YNi3Mn2 [P6/mmm]
functional: r2SCAN
density of states within about 0.2 eV of the Fermi energy: 0.463 states/eV per atom
spin polarization ratio near the Fermi energy: -32.57 %
largest local magnetic moment (spin contribution): 3.612 μ_B

TiTaCr4 [F-43m, no. 216], +2% biaxial (110) strain at constant perpendicular cell length
functional: r2SCAN+rVV10
density of states within about 0.2 eV of the Fermi energy: 0.575 states/eV per atom
E_strain: 17.37 meV/atom
average in-plane stress (tensile positive): 9.976 GPa

hcp Al [P63/mmc]
functional: r2SCAN
density of states within about 0.2 eV of the Fermi energy: 0.385 states/eV per atom
average electron speed at the Fermi level: 15.34 10⁵ m/s
isotropically averaged Drude plasma energy: 12.72 eV
in-plane Drude plasma frequency: 12.46 eV
ωp ∥ c: 13.23 eV
⟨ρλ⟩ (orientational average): 4.942 10⁻¹⁶ Ω m²
experiment: Al (Fm-3m): plasma energy = 15.2 eV (from fit of measured dielectric function to free-electron model, optical), plasma energy = 12.3 eV (Drude fit to optical data), plasma energy = 14.76 eV (Drude fit to measurements, epsilon infinity taken as 1), product of resistivity and mean free path = 7.6 10⁻¹⁶ Ω m² (single crystal, by Fuchs' model, residual resistivity against thickness)

V3Cu [Cmmm], at 10 GPa
functional: r2SCAN
density of states within about 0.2 eV of the Fermi energy: 0.827 states/eV per atom
average electron speed at the Fermi level: 3.598 10⁵ m/s